DFT results

| Formula | Symmetry | experiment | Functional | Bulk modulus in HSE06 [GPa] | Shear modulus in HSE06 [GPa] | Young's modulus in HSE06 [GPa] |
|---|---|---|---|---|---|---|
| CuO | P42/m | CuO (C2/c): shear modulus 47 GPa (polycrystal, measured elastic data extrapolated to full density), Young's modulus 125 GPa (polycrystal, measured elastic data extrapolated to full density) | DFT-HSE06 | 176 | 48 | 132 |
| ScHg₂Sn | P4/mmm | - | DFT-HSE06 | 69 | 28 | 74 |